DFT results

CaGa₂N₂ (space group P6̄m2) by r2SCAN meta-GGA -> D_calc 5.24 g/cc, decomposition energy (negative if stable) 42 meV atom⁻¹, E_coh 4.20 eV atom⁻¹
NaSrCdAlS₄ (space group Pc), (110) slab by r2SCAN meta-GGA -> surface formation energy 0.41 J m-2
Ca₂Mg(CO₃)₃ (space group P2₁2₁2₁) by DD-r²SCANH -> DD-r2SCANH minimum direct gap minus fundamental gap 0.01 eV
CsCu2AsO4 (space group I-42d) by r²SCAN+U -> calculated electronic band gap 2.49 eV
LuHf2Be2Ge2 (space group Immm) by r2SCAN meta-GGA -> V/N 16.6 Å^3/atom
YCuO3 (space group Cmme) by r²SCAN+U -> calculated minimum direct band gap 1.08 eV, calculated E_gap with SO coupling 0.59 eV
cesium orthophosphate (Cs₃PO₄) (space group Pnma) by r2SCAN meta-GGA -> ΔHf -2.35 eV atom⁻¹ [experimental value: formation enthalpy = -1909 kJ/mol (298 K)]
Ba₃LaLu₂ScO₉ (space group R3) by r2SCAN meta-GGA -> V/N 16.5 Å^3/atom
2H-WSe2 (space group P63/mmc) by HSE06 hybrid DFT -> calculated electronic band gap 1.59 eV [experimental value: band gap = 1.16 eV (single crystal, indirect, photocurrent spectroscopy)]
K2NaAgAl4S8 (space group P-1), (100) surface by r²SCAN+rVV10 -> surface formation energy 0.51 J m-2
GaCl₂F (space group Immm), wavelength: 193, thickness: 2000, diameter: 80, bias: 5, gap: HSE06, bands: semilocal by HSE06, with r²SCAN's spin-orbit correction -> calculated photodiode Eg 5.21 eV
MgPdSn (space group F4̄3m) by DFT (PBEsol) -> rigidity modulus 29 GPa, elastic modulus (E) 79 GPa
CaSc₃O₅ (space group Cmcm) by r2SCAN meta-GGA -> photon-energy span of the optically clear window above the lowest-lying plasmon mode 3.46 eV, width of the spectral range with hyperbolic behavior 0.59 eV, CIELAB chroma 39, CIE L* 31, a* value 39, b* component in CIE L*a*b* color space 4
Co3AlO6 (space group R3) by PBEsol with ACBN0's U's -> DFT+U band gap with Hubbard U values from ACBN0 2.20 eV
FeB4 (space group P42/nmc), (100) surface, no spin by r2SCAN meta-GGA (remark: may be polar) -> surface formation energy 2.99 J m-2
cubic NiP2 (space group Pa-3) by r2SCAN meta-GGA -> V/N 13.4 Å^3/atom [experimental value: NiP2 (C2/c): volume = 14.50 Å³/atom (diffraction)]